Simulation summary

D03 Mg3Y [Fm-3m], point defect Vac_Y^{×}, 32-atom cell by TPSS => density of states within about 0.4 eV of the Fermi level 0.506 states/eV per atom
ZrSnS4, point defect Sn_Zr^{×} in a sheet, 36-atom cell, from the pure elements by r2SCAN+D3(BJ)-ATM => formation energy 4.1 eV
ScHfIr2, (100)-oriented film, about 9 Å thick ({110} on the underlying cubic axes) by HSE06 => density of states within about 0.2 eV of the Fermi level 0.479 states/eV per atom
Cu4TiGeSe6 [Cm] by SevenNet-0 (machine-learned potential) => bulk modulus 56 GPa
Mg3ZnAl3Ge2(10-10) surface [P-62m], 5.8 Å film by r2SCAN+rVV10 => density of states within about 0.2 eV of the Fermi level 0.511 states/eV per atom
WCo4Al(10-10) surface [P-3m1], 8.0 Å film by r²SCAN => density of states within about 0.2 eV of the Fermi level 0.846 states/eV per atom, spin polarisation near the Fermi level -31.36 %, largest spin moment on one atom 1.972 μB
AcCN2F(010) surface [P21/m], 12.3 Å film by r²SCAN => ionization energy 4.7 eV
GaAl6P3As4 [P-1], point defect Ga_As^{×} (next to 4 Al and 2 Ga), 28-atom cell by HSEsol => density of states within about 0.4 eV of the Fermi level 0.237 states/eV per atom
Co6PdNi [P3m1], (11-20) surface, 3.8 Å film by r2SCAN+rVV10 (remark: doubtful: it includes the strain energy of another functional's geometry) => surface energy 2.6 J/m2
In7Al [Fm-3m], neutral Al vacancy, 32-atom cell by r2SCAN+SOC (remark: doubtful) => density of states within about 0.4 eV of the Fermi level 0.527 states/eV per atom
RuCo2PtAl4 [C2/m], Ni substituting for Co, 1 in 8 by PBEsol => density of states within about 0.4 eV of the Fermi level 0.357 states/eV per atom
Li2MgTiO4(100) surface [I-4m2], 10.1 Å film by HSE06 => electron affinity 3.0 eV
6H-ZnS, point defect Sc_Zn (site 2 of 3), 1 in 18 by r²SCAN => substitution energy -0.5 eV
CoNiCu4 [Cm], (010) surface, 4.9 Å film by r²SCAN => surface energy 1.9 J/m2
δ-AuSn [P63/mmc], Si substituting for Sn, 4.17% Si by r²SCAN => lattice constant a 4.331 Å, lattice constant c 5.595 Å, mean distance from the doped site to its 6 nearest neighbours 2.642 Å, change in volume per atom -1.201 %
FeIr3Ga2 [P4/mmm] by PBEsol+DMFT => largest lasting moment of a d shell in the paramagnet 2.854 μB, largest instantaneous moment of a d shell 3.006 μB
HgZnSSe(110) surface [P2221], 12.2 Å film by AM05 => electron affinity 4.2 eV
Ta4Nb3VC8 [P2/m], point defect C_i^{×}, 32-atom cell, from the pure elements by r2SCAN+SOC (remark: doubtful: it includes the strain energy of another functional's geometry) => formation energy 4.2 eV
KNaNbOF5 [P4/nmm] by r²SCAN => lattice constant a 5.900 Å, lattice constant c 8.486 Å; vs experiment: a = 5.914, c = 8.511 Å (single crystal, 100 K, single-crystal X-ray diffraction)
LiSrAs(010) surface [Pnma], 4.5 Å film by GW (G₀W₀@r2SCAN) => calculated band gap 1.6 eV
ZrSc3N4 [Pm-3m] by r²SCAN => lattice constant a 4.525 Å
Ga2PSb [P1], point defect Ga_Sb^{×} (site 1 of 2), 32-atom cell, from the pure elements by HSE06 (remark: doubtful: it includes the strain energy of another functional's geometry) => formation energy 1.6 eV
In2Ga2S3Se [Cm] by PET-MAD-S 1.6+D3(BJ) (machine-learned potential) => shear modulus (Hill average) 18.80 GPa, Young's modulus (Hill average) 47.53 GPa, Poisson's ratio (Hill average) 0.264
LiMnBO3 [P-6], Zn substituting for Li, 1 in 6 by PBEsol (remark: not the ground state) => substitution energy 3.6 eV
SrHI [P4/nmm], freestanding sheet, 2 layers by HISS => electron affinity 2.2 eV
CaIrO3-type MgGeO3, point defect Zn_Mg, 1 in 6 by r²SCAN => calculated widest gap near the Fermi level 3.449 eV, calculated gap between filled and empty levels 3.449 eV; vs experiment: undoped MgGeO3 (Pbca): optical gap 5.68 eV (polycrystal, 295 K, diffuse reflectance)
alpha-V2O5 [Pmmn], point defect Fe_V, 1 in 8 by TM (remark: doubtful: it includes the strain energy of another functional's geometry) => substitution energy 5.2 eV
L10 NbIr, point defect W_Nb, 6.25% W by r²SCAN => lattice constant a 2.856 Å, lattice constant c 3.871 Å, mean distance from the doped site to its 12 nearest neighbours 2.773 Å, change in volume per atom -0.323 %
Pd5Au2Cu [I4/mmm], neutral Pd-on-Au antisite, 32-atom cell, from the pure elements by SOGGA (remark: doubtful: it includes the strain energy of another functional's geometry) => formation energy 0.4 eV
MnFe4Pt2Ni3 [P4mm] by PET-OMat-S (machine-learned potential) => shear modulus (Hill average) 77.77 GPa, Young's modulus (Hill average) 167.4 GPa, elastic constant C11 181.9 GPa, elastic constant C12 -61.95 GPa, elastic constant C13 56.41 GPa, elastic constant C33 181.1 GPa
Hf3Cu4Si4 [C2/m] by HSE12s => density of states within about 0.4 eV of the Fermi level 0.314 states/eV per atom
Sn2Se3 [R-3m] by rVV10 (remark: without LO-TO splitting) => highest zone-center phonon frequency 186 cm-1